Task: estimate the DFT-PBEsol result for orthorhombic Sc2YN3 (Immm) (uniaxial [100] strain of -0.5%).
Answer: cell volume per atom 12.2 A^3/atom

Task: estimate the DFT-PBEsol result for rhombohedral Bi2Ni2TiSr (R3m) (+1.6% biaxial strain parallel to (0001)) (remark: doubtful).
Answer: DOS within ~0.2 eV of E_F 0.206 states/eV per atom

Q: What does DFT-PBE give for monoclinic Ti2ZrHfSi2Ge2 (Pm)?
A: The cell volume per atom is 16.8 A^3/atom.

Task: estimate the DFT-PBEsol result for rhombohedral YbNaS2 (R-3m).
Answer: lowest zone-center optical phonon frequency (negative if imaginary) 121.2 1/cm, mean electronic dielectric constant ε_∞ 5.367, static refractive index n(0) averaged over directions 2.317 and refractive index difference n_e − n_o -0.316

Q: What does PET-OMAD-S (machine-learned potential) give for tetragonal lanthanum niobate (-0.75% biaxial strain parallel to (001))?
A: The cell volume per atom is 14.2 A^3/atom.
In experiments on unstrained LaNbO4 (C2/c), the volume is 13.95 Å³/atom (diffraction).

Q: What does EAM (force field) give for tetragonal Ag4Ni3 (I4/mmm)?
A: The elastic stiffness constant C44 is 59.54 GPa, the Poisson's ratio (Voigt–Reuss–Hill average) is 0.350, the isotropic aggregate V_P is 4.086 km s⁻¹, the polycrystalline transverse sound velocity is 1.964 km s⁻¹ and the Debye temperature derived from elastic moduli is 267.2 K.

Task: estimate the MACE-MPA-0 (machine-learned potential) result for PdPt (Imm2).
Answer: E_form -0.03 eV/atom

Q: What does MACE-MPA-0 (machine-learned potential) give for PbTiO3 (I4/mcm)?
A: The cell volume per atom is 12.6 A^3/atom.
When PbTiO3 (P4mm) is measured, the volume is 12.62 Å³/atom (298 K, diffraction).

Task: estimate the DFT-r2SCAN result for orthorhombic WTaN2 (Pmm2) (-0.75% biaxial strain parallel to (001)).
Answer: computed VBM–CBM gap 0.00 eV

Q: What does DFT-PBE give for hexagonal TlScS2 (P6_3/mmc) (+2.4% biaxial strain parallel to (10-10))?
A: The cell parameter along the c axis is 15.37 angstrom, the mass density is 5.353 g/cc, the average nearest-neighbor distance ⟨d_NN⟩ is 2.765 angstrom, the shortest Tl–neighbor distance in the first coordination shell is 3.249 angstrom, the maximum first-shell Tl–neighbour separation r_max is 3.284 angstrom and the ε_⊥ (normal to the (10-10) plane) is -1.460 %.
Experiment gives unstrained TlScS2 (P63/mmc) a = 3.761, c = 14.942 Å (powder).

Q: What does DFT (LDA) give for orthorhombic AuRbSe (Cmcm) (+3% biaxial strain parallel to (001))?
A: The cell volume per atom is 30.4 A^3/atom.
When unstrained AuRbSe (Cmcm) is measured, the volume is 31.76 Å³/atom (diffraction).

Task: estimate the PBE+U result for triclinic FeRbCs3O3 (P-1).
Answer: E_form -1.41 eV/atom

Task: estimate the DFT-PBE result for rhombohedral Zr4HfC2N3 (R-3m).
Answer: cell volume per atom 12.4 A^3/atom

Task: estimate the DFT-PBEsol result for orthorhombic Ta2NbHf2C5 (Imm2).
Answer: DOS within ~0.2 eV of E_F 0.309 states/eV per atom

Q: What does PBE+D3(BJ) give for Cd2SeTe (P3m1) (+2.4% biaxial strain in the (0001) plane)?
A: The cell volume per atom is 32.6 A^3/atom.

Task: estimate the PBE+D3(BJ) result for trigonal WSSe (P-3m1) (uniaxial [11-20] strain of +1.5%).
Answer: mean lateral strain ε_lat -0.258 %

Q: What does GW (G0W0@PBE) give for trigonal ZnAgLaAs2 (P3m1)?
A: The computed VBM–CBM gap is 0.25 eV.

Q: What does PW91 give for cubic BP (boron phosphide) (Fm-3m) (remark: doubtful: it includes the strain energy of another functional's geometry)?
A: The total energy per atom referenced to the zinc-blende (B3) structure is 1096 meV/atom.

Task: estimate the DFT-PBE result for an ultrathin sheet of PbO (lead(II) oxide).
Answer: unit cell dimension a 4.048 angstrom, average nearest-neighbor distance ⟨d_NN⟩ 2.352 angstrom, thickness between the outermost atoms 2.396 angstrom, shortest O–neighbor distance in the first coordination shell 2.352 angstrom and maximum first-shell O–neighbour separation r_max 2.352 angstrom

Q: What does EAM (force field) give for monoclinic Co3TaTi2 (Cm) (uniaxial [001] strain of -2.4%)?
A: The cell volume per atom is 14.1 A^3/atom.

Task: estimate the DFT (LDA) result for In2GaSbAs2 (Imm2).
Answer: cell volume per atom 27.8 A^3/atom

Q: What does DFT-PBE give for trigonal GeSi3C3Sn (P3m1)?
A: The cell volume per atom is 14.3 A^3/atom.

Q: What does HSE06@PBE give for rhombohedral ZnMgSe2 (R-3m)?
A: The computed minimum direct energy gap is 1.462 eV.

Q: What does DFT (LDA) give for monoclinic In2PSb (Cm) (-1% biaxial strain parallel to (001))?
A: The unit cell dimension a is 6.132 angstrom, the b is 5.472 angstrom, the cell parameter along the c axis is 6.230 angstrom, the mass density is 6.943 g/cc, the average nearest-neighbor distance ⟨d_NN⟩ is 2.663 angstrom and the shortest P–neighbor distance in the first coordination shell is 2.642 angstrom.

Task: estimate the DFT-PBE result for trigonal VWN2 (P-3m1).
Answer: computed VBM–CBM gap 0.00 eV

Task: estimate the PBE+D3(BJ) result for α-mercury sulfide (-3% biaxial strain parallel to (0001)).
Answer: hole effective mass (harmonic mean over directions) 1.427 m_0, strain energy per atom 5.761 meV/atom and mean biaxial stress (tension positive) -1.331 GPa

Task: estimate the CHGNet 0.3.0 (machine-learned potential) result for orthorhombic SnCdSSe (Amm2) (at a pressure of 6 GPa).
Answer: cell volume per atom 21.9 A^3/atom

Q: What does DFT (LDA) give for tetragonal GeS2 (germanium disulfide) (I-42d)?
A: The computed VBM–CBM gap is 2.38 eV.
When GeS2 (amorphous, glass) is measured, the optical gap is 3.2 eV (approximate).

Q: What does DFT-PBEsol give for trigonal Nb3CN2 (P-3m1) (-2.4% biaxial strain parallel to (0001))?
A: The unit cell dimension a is 3.033 angstrom, the cell parameter along the c axis is 7.860 angstrom, the mass density is 8.453 g/cc, the average nearest-neighbor distance ⟨d_NN⟩ is 2.174 angstrom, the shortest C–neighbor distance in the first coordination shell is 2.159 angstrom and the maximum first-shell C–neighbour separation r_max is 2.159 angstrom.

Task: estimate the PBEsol+D3(BJ) result for zincblende SiGe (at a pressure of 4 GPa).
Answer: computed VBM–CBM gap 0.35 eV
As measured, Si0.5Ge0.5 (alloy, amorphous) has an optical gap of 1.43 eV (film, hydrogenated a-Si,Ge:H, about 50 at.% Ge, magnetron sputtered, Tauc plot).

Q: What does DFT-PBE give for orthorhombic NbTaO5 (Pmc2_1)?
A: The cell volume per atom is 17.8 A^3/atom.

Task: estimate the DFT-r2SCAN result for anti-CdI2-type dititanium oxide.
Answer: cell volume per atom 12.1 A^3/atom